Simulation summary

## MgCd3O4 [P3m1], +1% uniaxial strain along [0001], other dimensions held
HSE06@PBE results
calculated Eg^dir: 1.435 eV

## Fe2CoNi [P4/mmm]
EAM (force field) results
remark: doubtful: it relaxed to a cell whose proportions differ from the given one's by over 8%; without LO-TO splitting
highest optical phonon frequency at Γ: 278 cm⁻¹

## cubic CsPbBr3 [Pm-3m], at 1 GPa
PBE results
volume per atom: 41.4 Å3/atom
expt.: CsPbBr3 (Pm-3m) at ambient pressure: volume = 40.45 Å³/atom (diffraction)

## orthorhombic Mg4SSeTe2 [Imm2]
PBE results
ΔEf: -1.00 eV/atom

## W4CoAg [R-3m]
EAM (force field) results
remark: doubtful: it relaxed to a cell whose proportions differ from the given one's by over 8%
compression modulus: 223 GPa

## Co6TiSiGe5 [P6mm], +0.75% uniaxial strain along [0001]
PBEsol results
net magnetic moment μ: 0.03 μ_B/atom

## rhombohedral Mg2AsCl [R3m], under biaxial strain of -1.5% in the (0001) plane
PBEsol results
volume per atom: 25.7 Å3/atom

## monoclinic InGa5Sb2As4 [Pm]
PBE results
calculated electronic band gap: 0.00 eV

## orthorhombic Sc2YInN4 [Pmm2]
PET-OMat-S+D3(BJ) (machine-learned potential) results
compression modulus: 183 GPa

## monoclinic HfZrGe2O8 [Cm], in the HfZrTi2O8 lattice
HSEsol results
calculated Eg^dir: 5.276 eV

## boron carbide (B13C2)
r2SCAN results
ΔEf: -0.11 eV/atom

## ScCu2 [I41/amd]
PBE results
mass per unit volume: 6.152 g/cm³
nearest-neighbor distance averaged over all atoms: 2.701 Å
a-axis lattice constant: 3.992 Å
lattice parameter c: 23.32 Å
⟨d⟩ from the Cu site to its 12 NNs: 2.787 Å

## KLaRuO4 [I4mm], +3% biaxial strain in the (001) plane
r2SCAN results
D(EF): 0.709 states/eV per atom
strain-induced change in total energy: 22.11 meV atom⁻¹
half-trace of the in-plane stress tensor (compression negative): 7.734 GPa

## tetragonal LaCoAgSi2 [I-4m2]
PBE results
net magnetic moment μ: 0.22 μ_B/atom

## CdSnO3 [R32], +2% biaxial strain in the (11-20) plane
PBE+D3 results
remark: doubtful: the gap is so narrow that the bands may be crossed or inverted
calculated electronic band gap: 0.12 eV
expt.: unstrained CdSnO3 (perovskite): band gap = 3.0 eV

## orthorhombic ZrTiGe2 [Amm2]
LDA results
mass per unit volume: 7.093 g/cm³
nearest-neighbor distance averaged over all atoms: 2.620 Å
a-axis lattice constant: 7.434 Å
lattice parameter b: 3.778 Å
lattice parameter c: 4.740 Å
⟨d⟩ from the Zr site to its 12 NNs: 2.946 Å